First-principles data

PBE+D3(BJ) predicts that trigonal sulfur (S) (space group P3221, No. 154) has a lattice constant c of 4.432 Å, a density of 2.283 g/cm³, a mean distance to the nearest neighbour of 2.088 Å and a mean distance from S to its 2 nearest neighbours of 2.088 Å. Experimentally, S (octahedral (orthorhombic), Fddd) has a density of 2.07 g/cm³ (273 K). HSEsol gives orthorhombic Sr2Si (space group Pnma) a computed band gap of 0.8 eV. DFT-PBE gives Ga2AlPAs2 (space group P3m1) a formation energy of -0.4 eV/atom. DFT-PBEsol gives the (001) surface of FeGa3 (space group P42/mnm) (6.6 Å film) (remark: doubtful) a work function of 4.4 eV. DFT (LDA) predicts that a (001) slab of cubic zirconium oxysulfide (11.4 Å thick film) has an ionization potential of 5.1 eV. DFT-HSE06 gives a germanium atom occupying an aluminum lattice site (GeAl) (site 2 of 5) in rhombohedral ordered AlP0.8As0.2 (space group R3m, No. 160) (6.67% Ge substitution) (remark: doubtful) a net spin moment of the cell of 1 μB. DFT-r2SCAN gives a nanosheet of ordered GeS0.5Se0.5 an electron affinity of 3.2 eV. DFT-PBEsol gives rhombohedral PbSnTe2 (space group R-3m, No. 166) a lattice constant a of 4.501 Å and a lattice constant c of 22.09 Å. DFT-PBE gives a neutral hydrogen interstitial (H_{i}) in tetragonal HfZr2TiO8 (space group I-42m, No. 121) (supercell size: 24 atoms) a largest shift of a host atom of 0.348 Å. PBE+D3(BJ) gives a nanosheet of monoclinic In4Te2SeS (space group Pm, No. 6) (number of layers: 2) (remark: doubtful) an ionization potential of 5.0 eV. DFT-PBE predicts that a (010) slab of orthorhombic OsPtO4 (space group Cmmm, No. 65) (12.9 Å thick film) has a mean distance to the nearest neighbour of 1.981 Å, a distance between the film's outermost nuclei of 12.23 Å and a shortest distance between two atoms of 1.939 Å. LAK gives YSc6N7 (space group C2/m) a computed widest gap near the Fermi level of 0.607 eV and a computed gap between filled and empty levels of 0.607 eV. HSE06@PBE gives a sheet of CdCl2 (space group R-3m) (1 layer) a computed band gap of 5.3 eV. Experiment gives bulk CdCl2 (R-3m) a band gap of 6.4 eV (single crystal, near-normal-incidence reflectance). PET-OMat-S (machine-learned potential) predicts that SrMg (space group Cmmm) (remark: doubtful: the cell and its end members may not have kept one structure) has an energy of mixing from Sr and Mg in the P63/mmc structure of -49.54 meV/atom. DFT-PBE gives a (001) slab of perovskite barium zirconium sulfide (space group Pnma, No. 62) (7.0 Å thick film) a surface energy of 0.4 J/m2. HSE06@PBE gives orthorhombic CdAlInO4 (space group Imma, No. 74) a computed band gap of 2.8 eV. DFT-PBEsol gives a sulfur atom occupying a nitrogen lattice site (SN) (next to 2 Al and 2 Ga) in orthorhombic GaAl2N3 (space group Cmc21, No. 36) (1 out of 18) a lattice constant a of 9.533 Å, a lattice constant b of 5.498 Å, a lattice constant c of 5.147 Å, a mean distance from the doped site to its 4 nearest neighbours of 2.265 Å and a change in volume per atom of 4.482 %. DFT-PBEsol gives a (100) slab of monoclinic ordered W0.5Mo0.5 (space group C2/m, No. 12) (4.4 Å thick film) a work function of 4.6 eV. DFT-PBEsol gives a (010) slab of monoclinic In2GaAl2As5 (space group Cm, No. 8) (6.2 Å thick film) a surface energy of 0.7 J/m2. PBE+D3(BJ) predicts that a nanosheet of CdI2-type hafnium disulfide (number of layers: 2) has a cleavage energy of 0.4 J/m2. HSE06@PBE predicts that the (11-20) surface of Al2O3 (space group R-3) (9.7 Å film) has an electron affinity of 3.3 eV. When Al2O3 (amorphous) is measured, the electron affinity is 3 eV. rev-vdW-DF2 predicts that 1T-TiSe2 (space group P-3m1) has a density of states within about 0.2 eV of the Fermi level of 0.320 states/eV per atom and a mean Fermi velocity of 4.186 10⁵ m/s. DFT-PBE gives a sulfur atom occupying a selenium lattice site (SSe) (3-fold site) in triclinic Ir3Te4Se4 (space group P-1, No. 2) (1 out of 12) (remark: doubtful: it includes the strain energy of another functional's geometry) a substitution energy of 0.1 eV. DFT-PBE gives a (11-20) slab of trigonal Al3PAs2 (space group P3m1, No. 156) (10.0 Å thick film) a computed smallest direct gap of 1.081 eV. DFT-PBE gives Zn substituting for Si in fluorite-type CoSi2 (space group Fm-3m) (1 in 16) a density of states within about 0.4 eV of the Fermi level of 0.423 states/eV per atom. DFT (LDA) predicts that a nanosheet of Ta3CrSe8 has a formation energy of -0.7 eV/atom. HSE06@PBE predicts that an indium atom occupying an antimony lattice site (InSb) (site 3 of 3) in trigonal BiSbTe2 (space group P3m1, No. 156) (1 out of 9) (remark: doubtful: the step to a band edge, which was taken from another method's bands, may not hold here) has a computed widest gap near the Fermi level of 0.352 eV and a computed gap between filled and empty levels of 0.352 eV. DFT (LDA) predicts that a (100) slab of monoclinic WTi5C6 (space group C2/m, No. 12) (12.8 Å thick film) has a surface energy of 2.1 J/m2. PET-MAD-S 1.6 (machine-learned potential) gives a neutral H interstitial in Zr2NbMoN4 (space group Pmm2) (32-atom cell, from the pure elements) a formation energy of 0.8 eV. DFT-PBEsol predicts that a lithium atom occupying a nickel lattice site (LiNi) in L11 NiCu (space group R-3m, No. 166) (25% Li substitution) (remark: doubtful) has a density of states within about 0.4 eV of the Fermi level of 0.731 states/eV per atom. DFT-PBEsol gives a (11-20) slab of trigonal EuGaAl2As (space group P3m1, No. 156) (8.5 Å thick film) a mean distance to the nearest neighbour of 2.617 Å, a distance between the film's outermost nuclei of 6.936 Å and a shortest distance between two atoms of 2.490 Å. LDA+U predicts that a copper atom occupying a zinc lattice site (CuZn) (site 1 of 2) in hexagonal zinc oxide (ZnO) (space group P63mc, No. 186) (6.25% Cu substitution) has a net spin moment of the cell of 1 μB and a largest spin moment on one atom of 0.533 μB.